Computed values

ZrTi6N7 (C2/m), +1.5% biaxial strain in the (001) plane / DFT-PBEsol / theoretical band-gap energy 0.00 eV
GeSi3O8 (C2), +2% biaxial strain in the (001) plane, other dimensions held / DFT-PBEsol / theoretical band-gap energy 4.56 eV
half-Heusler HfCoBi / r2SCANh / theoretical band-gap energy 1.50 eV
HfWO5 (I4mm) / HSEsol / theoretical band-gap energy 2.89 eV
MgCdCl4, 2D form, -2% in-plane uniaxial strain perpendicular to the shortest lattice vector / HSE06@PBE / theoretical band-gap energy 5.79 eV
portlandite (CaH2O2) / PBE0 / theoretical band-gap energy 6.76 eV
KMgP (P4/nmm) / PW91 / theoretical band-gap energy 1.69 eV
V6GeSi (Pm-3) / rev-vdW-DF2 / theoretical band-gap energy 0.00 eV
SrPbTi2O6 (P4/mmm), on the lattice of SrPbHf2O6 / DFT-r2SCAN / theoretical band-gap energy 1.92 eV; vs measured: Pb0.5Sr0.5TiO3 (alloy): optical gap = 3.55 eV (film)
Al5PAs2Sb2 (R3m), constrained to the Ga5PAs2Sb2 lattice / DFT-PBEsol / theoretical band-gap energy 0.50 eV
InBN2 (Amm2) / vdW-DF-C09 / theoretical band-gap energy 1.02 eV
antifluorite rubidium sulfide (Fm-3m), at 6 GPa / HSE06@PBE / theoretical band-gap energy 3.39 eV
copper chromium disulfide (R-3m) / DFT-PBE / theoretical band-gap energy 0.74 eV; vs measured: CuCrS2 (R3m): band gap = 0.83 eV (nanostructure, UV-vis-NIR absorption)
GeSiO4 (Cmmm) / DFT-HSE06 / theoretical band-gap energy 5.10 eV
KLiO8I2 (R-3m), at 5 GPa / PBE0@PBE / theoretical band-gap energy 4.66 eV
KSn2PCl6 (P4/mmm), constrained to the RbSn2PCl6 lattice / WC / theoretical band-gap energy 0.00 eV